Simulation summary

PBE0 run on O2Sn (No. 152), (10-10) in-plane biaxial strain of +0.5% finished: computed smallest direct gap = 4.172 eV [experiment: unstrained O2Sn (P42/mnm): band gap 3.6 eV (bulk)]
GGA-PBE run on ordered Ta1.5Nb0.5O5 (No. 25) finished: computed smallest direct gap = 2.474 eV
PBE0@PBE run on As2Ge2Te5 (No. 164) finished: computed smallest direct gap = 1.159 eV
GW (G₀W₀@PBE) run on hexagonal GaP, (0001) in-plane biaxial strain of +1.5% finished: computed smallest direct gap = 1.852 eV [experiment: GaP (P63mc): band gap 2.19 eV (nanostructure, film, 10 K, photoluminescence excitation)]
r2SCAN+D4 run on BrCdS2Sb (No. 12), +3% uniaxial strain parallel to [100] finished: computed smallest direct gap = 1.884 eV
r2SCAN+D3(BJ)-ATM run on CdO3Sn2 (No. 12) finished: computed smallest direct gap = 2.010 eV
HSE06@PBE run on BaPbZr2O6 (P4/mmm), at 5 GPa finished: computed smallest direct gap = 4.928 eV
GGA-PBE run on LiBeAs (P4/nmm), +1% uniaxial strain along [100] finished: computed smallest direct gap = 1.243 eV